PET-OMat-S (machine-learned potential) predicts that CaLi2AsP (Cm) has a shear modulus (Hill average) of 29.56 GPa, a Young's modulus (Hill average) of 73.40 GPa, a highest zone-centre vibration of the computed cell of 431.2 cm⁻¹, an energy relative to the I4mm order of -4.528 meV/atom, a Poisson's ratio (Hill average) of 0.242 and a longitudinal speed of sound in a polycrystal of 5.448 km/s.

GGA-PBEsol gives Pt5Cd (Cmmm) (remark: doubtful: two programs disagree under PBEsol) an extinction coefficient at 589 nm of 4.385 and a refractive index at 193 nm of 1.683.

r²SCAN gives AlGa6BN4As4 (P1) (-1.5% (001) biaxial strain) an energy relative to the unstrained cell of 5.228 meV/atom and a mean in-plane stress, positive in tension of -3.615 GPa.

DD-RSH-CAM predicts that C6F6 (P2_1/c) has a calculated smallest direct gap of 7.801 eV.

TASK gives Bi2Au2AgK2Fr (C2/m) an onset of strong absorption (10 per μm) of 2.252 eV, a reflectance at 589 nm of 31.67 %, a refractive index at 589 nm of 3.564, an extinction coefficient at 589 nm of 0.182, a refractive index at 193 nm of 1.206 and an extinction coefficient at 193 nm of 1.189.

DFT-LDA predicts that Ga4NAs2Sb (R3m) has a density of states within about 0.2 eV of the Fermi level of 0.091 states/eV per atom.

r2SCAN+D3(BJ) predicts that BiAlS (C2/m) has a volume of 27 Å³/atom.

r²SCAN predicts that Ni3O4 (Cmmm) (+3% biaxial strain parallel to (001), zero out-of-plane strain) has a mean distance to the nearest neighbour of 1.934 Å, a shortest distance from O to its first shell of neighbours of 1.883 Å and a longest distance from O to its first shell of neighbours of 2.078 Å.

GGA-PBEsol predicts that CuPt4Cr3 (P4/mmm) (remark: not the ground state) has a density of 15.76 g/cm³, a mean distance to the nearest neighbour of 2.615 Å, a lattice constant a of 2.655 Å, a lattice constant c of 14.95 Å and a mean distance from the Cr site to its 12 nearest neighbours of 2.644 Å.

r²SCAN gives Mg8SeTe7 (Fmm2) (-1.5% biaxial strain in the (100) plane) a volume of 32 Å³/atom.

MN12-SX gives Al4ZrGeS10 (Amm2) (+1% biaxial strain in the (100) plane, other dimensions held) a calculated smallest direct gap of 1.395 eV.

HSE06+D3(BJ) gives C18H12N2Se2 (P-1) (at 4 GPa) a density of states within about 0.4 eV of the Fermi level of 0.045 states/eV per atom.

HSE predicts that Cd2Zn2S3Se (P4/mmm) has a calculated band gap of 0.0 eV.

rev-vdW-DF2 gives TiZrS2Se2 (C2/m) a density of states within about 0.2 eV of the Fermi level of 0.147 states/eV per atom.

DFT-LDA gives NbTi3C3 (Cmcm) (remark: doubtful: it includes the strain energy of another functional's geometry) a formation energy of -0.8 eV/atom.

PET-MAD-S 1.6 (machine-learned potential) gives vacancy-ordered double perovskite cesium tellurium bromide (Fm-3m) a volume of 37 Å³/atom. As measured, it has a volume of 35.85 Å³/atom (diffraction).

GGA-PBEsol predicts that CdSb2 (Pa-3) (remark: without LO-TO splitting) has a highest zone-center phonon of 150 cm-1.

r²SCAN gives γ-tellurium dioxide (ε = +2% along [001], all other strain components zero) an onset of strong absorption (10 per μm) of 3.875 eV, a reflectance at 589 nm of 15.04 %, a refractive index at 589 nm of 2.267, an extinction coefficient at 589 nm of 0.000, a refractive index at 193 nm of 2.163 and an extinction coefficient at 193 nm of 1.296. Experimentally, unstrained TeO2 (phase not stated) has a refractive index of 2.35 (visible).

optB88-vdW predicts that Al2Li2SeS3 (P1) (P1 ordering, 58% unlike pairs) (remark: doubtful: it includes the strain energy of another functional's geometry) has an energy relative to the C2 order of 73.04 meV/atom.

r²SCAN predicts that In2AlMnEu (P4/mmm) has a magnetic moment of 1.8 μB/atom.

DFT-LDA predicts that TiFeAs (P-62m) has a density of states within about 0.2 eV of the Fermi level of 0.915 states/eV per atom, a spin polarisation near the Fermi level of -38.03 % and a largest spin moment on one atom of 1.672 μB.

GGA-PBEsol predicts that NiBaO2 (P3_121) (same cell size and shape as BaZnO2) has a magnetic moment of 0.5 μB/atom.

HSEsol predicts that PtCoBa2N (P4/mmm) (remark: not the ground state; doubtful; without LO-TO splitting) has a highest zone-center phonon of 853 cm-1.

GGA-PBEsol gives AlInS2 (Cm) a lowest optical phonon at the zone centre (negative if imaginary) of 28.99 cm⁻¹.